| formula | space group | system | theory | remark | result | observed |
|---|---|---|---|---|---|---|
| Sc4ZrN5 | Immm, no. 71 | - | r2SCAN meta-GGA | - | shear modulus 174 GPa; Young's modulus 414 GPa | - |
| LaAgTi2O6(02-21) surface | R32, no. 155 | - | r2SCAN meta-GGA | - | surface energy 0.96 J/m² | - |
| Lu2S3 | R-3m | - | r2SCAN+D4 | - | volume 23.9 Å³ per atom | - |
| Sc3Bi2N2 | R-3m, no. 166 | - | r2SCAN meta-GGA | - | formation energy -1.40 eV per atom | - |
| Lu2ZrWRu4 | R-3m, no. 166 | - | r2SCAN meta-GGA | - | shear modulus 85 GPa; Young's modulus 221 GPa | - |
| Ta7MoSi16 | P222, no. 16 | - | r2SCAN meta-GGA | - | formation energy -0.41 eV per atom | - |
| Bi2Cd3OF10 | C2, no. 5 | - | r2SCAN+rVV10 | - | volume 13.3 Å³ per atom | - |
| CsLa3Hf4Sb2Te2O24 | P-3 | - | HSE06 hybrid DFT | - | calculated band gap 4.93 eV | - |
| PdSnTe3 | R-3m, no. 166 | - | r2SCAN+rVV10 | - | exfoliation energy without the dispersion term 14.3 meV/Å² | - |
| CuAu-ordered In0.5Ga0.5P | P-4m2, no. 115 | - | r2SCAN+rVV10 | - | share of the equilibrium shape on {001} 1 % | - |
| VGeSi | P3212, no. 153 | - | r2SCAN meta-GGA | - | bulk modulus 164 GPa | - |
| Ca2TaN3 | C2/c, no. 15 | - | r2SCAN meta-GGA | - | calculated least direct gap 2.97 eV | - |
| yttrium oxysulphate | C2/c, no. 15 | - | G₀W₀@r2SCAN | - | least direct gap by G0W0 from r2SCAN 8.03 eV; excess of the least direct gap over the band gap by G0W0 from r2SCAN 0.08 eV | - |
| Sc2ZrN3 | I4/mmm, no. 139 | - | r2SCAN meta-GGA | - | bulk modulus 232 GPa | - |
| Ag7MnTiV7O8F32 | P1, no. 1 | - | r2SCAN meta-GGA | - | formation energy -2.55 eV per atom | - |
| Ag37Pb2 | P-3 | - | r2SCAN meta-GGA | - | calculated band gap 0.00 eV | - |
| LiSrP | P63/mmc, no. 194 | - | HSE06 hybrid DFT | - | calculated least direct gap 2.16 eV; calculated band gap with spin-orbit coupling 2.05 eV; density 3.15 g/cm³; energy above competing phases -65 meV/atom | - |
| BiTaMo2O11 | R3, no. 146 | - | r2SCAN+rVV10 | - | volume 15.3 Å³ per atom | - |
| tellurium(VI) oxide | R-3c, no. 167 | - | HSE06 hybrid DFT | - | calculated least direct gap 3.02 eV; calculated band gap with spin-orbit coupling 3.01 eV | band gap = 3.25 eV (VF3-type rhombohedral (phase I, beta-TeO3), powder) |
| Rb2SrB3CN2 | P1, no. 1 | - | r2SCAN+rVV10 | - | bulk modulus 37 GPa | - |
| Sc27GeN24 | P4/mmm, no. 123 | - | r2SCAN meta-GGA | - | magnetic moment 0.01 μB per atom | - |
| Co3Ni4 | I4/mmm, no. 139 | - | r2SCAN meta-GGA | - | density 9.22 g/cm³; energy above competing phases 19 meV/atom; cohesive energy 4.69 eV/atom; states at Fermi level 0.88 per eV per atom | - |
| Sr2NiNbO6 | I4/m, no. 87 | u: 13.0, double counting: following, kelvin: 600 | r2SCAN+DMFT at 600 K with U = 13 eV, paramagnetic | - | paramagnet's gap by DMFT 0.0 eV; paramagnet's largest lasting local moment along one axis by DMFT 0.96 μB; largest instantaneous local moment along one axis by DMFT 1.39 μB | - |
| RbNaAgSbSe4(100) surface | I-4, no. 82 | - | r2SCAN+rVV10 | - | surface energy 0.29 J/m² | - |
| Mn6Pd7Ge5(211) surface | Imm2, no. 44 | - | r2SCAN meta-GGA | - | surface energy 1.26 J/m² | - |
| Ta2ReFeAl2(001) surface | Cmcm, no. 63 | - | r2SCAN meta-GGA | - | surface energy 2.57 J/m² | - |
| CuSe2O6(010) surface | Cc, no. 9 | - | r2SCAN+U+rVV10 | - | surface energy 0.20 J/m² | - |
| thorium monosilicide(130) surface | Cmcm, no. 63 | - | r2SCAN+rVV10 | - | surface energy 1.51 J/m² | - |
| ZrZn4 | Fm-3m, no. 225 | point defect H_{i} | revTPSS | in a cell of 30 atoms | binding energy of one added H atom 0.25 eV; volume that one added H atom takes up 1.5 Å³ | - |
| FeSi5O12 | P2, no. 3 | - | r2SCAN+U | - | volume 13.2 Å³ per atom | - |
| NiTh(BO3)2 | R-3, no. 148 | - | r2SCAN+U | - | bulk modulus 153 GPa | - |
| YSc(BO3)2 | R-3, no. 148 | - | DD-RSH-CAM | - | calculated band gap by DD-RSH-CAM 8.85 eV | - |